Computed values

ZrS₂ (P6₃mc, hexagonal) by r2SCAN+D3(BJ) → volume 23.0 Å³/atom
rhombohedral KNbO3 (R3m) by GGA-PBEsol → volume 12.8 Å³/atom [observed: KNbO3 (P4mm): volume 12.98 Å³/atom (diffraction)]
HgCdS₂ (Cm, monoclinic) by LDA → volume 24.4 Å³/atom
InAl₂PBi₂ (P3m1, trigonal) by PET-MAD-S 1.6 (machine-learned potential) → volume 29.9 Å³/atom